| formula | space group | system | method | remark | result | measured |
|---|---|---|---|---|---|---|
| hcp Co | P63/mmc | -0.8% uniaxial strain along [1-100] | PBEsol+SOC | - | near-Fermi-level density of states (DOS, window half-width ≈ 0.2 eV) 0.862 states/eV per atom; maximum local spin moment 1.550 μB; magnitude of the largest atomic orbital magnetic moment 0.067 μB | unstrained Co (P63/mmc): ordered moment = 1.71 μB (powder, for Co) |
| ZrSiC2 | Pmm2 | - | MS2 | - | near-Fermi-level density of states (DOS, window half-width ≈ 0.2 eV) 0.403 states/eV per atom | - |
| AuAlTi2O6 | P4/mmm | at a pressure of 12 GPa | DFT-PBEsol | doubtful: the average over energy may be far from the value at the Fermi level itself, and can even change the other way | near-Fermi-level density of states (DOS, window half-width ≈ 0.2 eV) 0.210 states/eV per atom | - |
| Sc2CoSiGe | C2/m | - | DFT-HSE06 | - | near-Fermi-level density of states (DOS, window half-width ≈ 0.2 eV) 0.424 states/eV per atom | - |
| NiAg6 | R-3m | cell parameters taken from PdAg6 | DFT-r2SCAN | - | near-Fermi-level density of states (DOS, window half-width ≈ 0.2 eV) 0.373 states/eV per atom | - |
| La2Ga2In2O | I4/mmm | - | DFT-r2SCAN | doubtful: the average over energy may be far from the value at the Fermi level itself, and can even change the other way | near-Fermi-level density of states (DOS, window half-width ≈ 0.2 eV) 0.569 states/eV per atom | - |
| gamma′-TiCo3 | - | - | v2-sregTM | - | near-Fermi-level density of states (DOS, window half-width ≈ 0.2 eV) 0.936 states/eV per atom; Fermi velocity averaged over the Fermi surface 2.705 10⁵ m/s; spin polarization near E_F -84.67 %; maximum local spin moment 1.134 μB | - |
| Pt7In | Fm-3m | - | PBEsol+SOC | doubtful | near-Fermi-level density of states (DOS, window half-width ≈ 0.2 eV) 1.035 states/eV per atom | - |